{"formula": "WFeB", "sg": "Fmmm, no. 69", "experiment": "WFeB (Pnma): ordered moment 0.8 μB (for Fe, 8 K, neutron powder diffraction)", "xc": "DFT-PBE", "density of states within about 0.4 eV of the Fermi level [states/eV per atom]": 0.660, "largest spin moment on one atom [μB]": 1.945}
{"formula": "Au5Ag6In3", "sg": "P3m1", "xc": "DFT (LDA)", "density of states within about 0.4 eV of the Fermi level [states/eV per atom]": 0.271}
{"formula": "TaWMo₂S₈", "sg": "Pmm2, no. 25", "xc": "GFN1-xTB (tight binding)", "density of states within about 0.4 eV of the Fermi level [states/eV per atom]": 0.268, "shear modulus (Hill average) [GPa]": 27.72, "Young's modulus (Hill average) [GPa]": 71.73}
{"formula": "Sn₃C₂Ge", "sg": "Cmc2₁, no. 36", "xc": "DFT-PBE", "density of states within about 0.4 eV of the Fermi level [states/eV per atom]": 0.116}
{"formula": "Ta₃Nb₂VN₆", "sg": "P3, no. 143", "case": "-1.2% biaxial strain in the (0001) plane", "xc": "r2SCAN+SOC", "density of states within about 0.4 eV of the Fermi level [states/eV per atom]": 0.137}
{"formula": "Al₆NP₃Sb₂", "sg": "P3m1, no. 156", "case": "at 6 GPa", "xc": "DFT-r2SCAN", "density of states within about 0.4 eV of the Fermi level [states/eV per atom]": 0.096}
{"formula": "TaNb₃S₈", "sg": "P6̄m2, no. 187", "xc": "DFT-r2SCAN", "remark": "doubtful", "density of states within about 0.4 eV of the Fermi level [states/eV per atom]": 0.641}
{"formula": "Si₂CGe", "sg": "Cm, no. 8", "case": "+1.2% uniaxial strain along [100]", "xc": "GFN1-xTB (tight binding)", "density of states within about 0.4 eV of the Fermi level [states/eV per atom]": 0.121, "energy relative to the unstrained cell [meV/atom]": 1.286, "uniaxial stress, positive in tension [GPa]": 1.977}
{"formula": "TiTaW2Co12", "sg": "Amm2", "case": "+1.5% biaxial strain in the (001) plane", "xc": "DFT-PBEsol", "density of states within about 0.4 eV of the Fermi level [states/eV per atom]": 1.003, "mean in-plane stress, positive in tension [GPa]": 8.255}
{"formula": "Co₃NiSi₈", "sg": "C2/m, no. 12", "case": "-1.5% biaxial strain in the (100) plane", "xc": "DFT-PBEsol", "density of states within about 0.4 eV of the Fermi level [states/eV per atom]": 0.259, "energy relative to the unstrained cell [meV/atom]": 6.515, "mean in-plane stress, positive in tension [GPa]": -5.297}
{"formula": "HfNb5N6", "sg": "C2/m", "xc": "DFT-PBE", "density of states within about 0.4 eV of the Fermi level [states/eV per atom]": 0.371}
{"formula": "Ta₃MoO₈", "sg": "Immm, no. 71", "case": "at 20 GPa", "xc": "DFT-PBE", "density of states within about 0.4 eV of the Fermi level [states/eV per atom]": 0.345, "spin polarisation near the Fermi level [%]": -5.02, "largest spin moment on one atom [μB]": 1.097}
{"formula": "Zr4GeSb7", "sg": "Pm", "case": "-0.8% biaxial strain in the (001) plane", "xc": "DFT (LDA)", "density of states within about 0.4 eV of the Fermi level [states/eV per atom]": 0.295}
{"formula": "CrVO4-type iron phosphate", "experiment": "FePO4 (Pnma): ordered moment 4.15 μB (for Fe, at 2 K, by neutron diffraction, on a powder)", "xc": "revTPSS", "density of states within about 0.4 eV of the Fermi level [states/eV per atom]": 0.147, "spin polarisation near the Fermi level [%]": -41.95, "largest spin moment on one atom [μB]": 4.078}
{"formula": "Ta₅NbN₆", "sg": "Cm, no. 8", "case": "+1% biaxial strain in the (010) plane, other dimensions held", "xc": "DFT-PBE", "density of states within about 0.4 eV of the Fermi level [states/eV per atom]": 0.120, "energy relative to the unstrained cell [meV/atom]": 4.922, "mean in-plane stress, positive in tension [GPa]": 6.960}
{"formula": "Mo₆PtAl", "sg": "P4̄m2, no. 115", "xc": "DFT-PBE", "density of states within about 0.4 eV of the Fermi level [states/eV per atom]": 0.746}
{"formula": "Cd7SeTe6", "sg": "R-3m", "xc": "DFT (LDA)", "remark": "doubtful", "density of states within about 0.4 eV of the Fermi level [states/eV per atom]": 0.352}
{"formula": "AgZr2", "sg": "Fmmm", "xc": "DFT-PBE", "density of states within about 0.4 eV of the Fermi level [states/eV per atom]": 0.714}
{"formula": "Al₃As₂Sb", "sg": "P2/m, no. 10", "xc": "rev-vdW-DF2", "density of states within about 0.4 eV of the Fermi level [states/eV per atom]": 0.396}
{"formula": "Ta₄NbVC₂N₄", "sg": "P3m1, no. 156", "xc": "rSCAN", "density of states within about 0.4 eV of the Fermi level [states/eV per atom]": 0.411}
{"formula": "Ta5C6", "sg": "P63/mcm", "xc": "DFT-PBE", "density of states within about 0.4 eV of the Fermi level [states/eV per atom]": 0.314}
{"formula": "WMo₂ReS₈", "sg": "P3m1, no. 156", "case": "+4.5% shear strain between [1-100] and [11-20]", "xc": "DFT-PBE", "density of states within about 0.4 eV of the Fermi level [states/eV per atom]": 0.255}
{"formula": "MoAl₅", "sg": "R3̄c, no. 167", "xc": "DFT-PBEsol", "density of states within about 0.4 eV of the Fermi level [states/eV per atom]": 0.251}
{"formula": "K₂Si₃C", "sg": "R32, no. 155", "case": "on the lattice of Ba2Si3C", "xc": "WC", "density of states within about 0.4 eV of the Fermi level [states/eV per atom]": 0.567}
{"formula": "W₄TaSi₇", "sg": "Amm2, no. 38", "case": "at 4 GPa", "xc": "vdW-DF-cx", "density of states within about 0.4 eV of the Fermi level [states/eV per atom]": 0.339}
{"formula": "C14 ScFe2", "sg": "P63/mmc", "case": "-1% biaxial strain in the (10-10) plane", "xc": "DFT (LDA)", "density of states within about 0.4 eV of the Fermi level [states/eV per atom]": 0.903, "spin polarisation near the Fermi level [%]": 2.79, "largest spin moment on one atom [μB]": 1.619}
{"formula": "α-pentatantalum trisilicide", "sg": "I4/mcm, no. 140", "case": "+1% biaxial strain in the (001) plane, other dimensions held", "xc": "DFT-PBE", "density of states within about 0.4 eV of the Fermi level [states/eV per atom]": 0.360}
{"formula": "CoTl₃", "sg": "P4₂/mnm, no. 136", "xc": "MS2", "density of states within about 0.4 eV of the Fermi level [states/eV per atom]": 0.495, "spin polarisation near the Fermi level [%]": -12.58, "largest spin moment on one atom [μB]": 1.407}
{"formula": "Bi₂Te", "sg": "P3̄m1, no. 164", "xc": "PBE+D3", "remark": "doubtful", "density of states within about 0.4 eV of the Fermi level [states/eV per atom]": 0.514}
{"formula": "Sn₂TaNb₃Ge₄Sb₂", "sg": "I4mm, no. 107", "xc": "DFT-PBEsol", "density of states within about 0.4 eV of the Fermi level [states/eV per atom]": 0.333}
{"formula": "RhIrO4", "sg": "Pmn21", "case": "+2.25% uniaxial strain along [100], other dimensions held", "xc": "DFT-PBEsol", "density of states within about 0.4 eV of the Fermi level [states/eV per atom]": 0.527, "energy relative to the unstrained cell [meV/atom]": 9.419, "uniaxial stress, positive in tension [GPa]": 13.16}
{"formula": "CoAg3Cu2Sn6", "sg": "P-3m1", "xc": "WC", "density of states within about 0.4 eV of the Fermi level [states/eV per atom]": 0.456}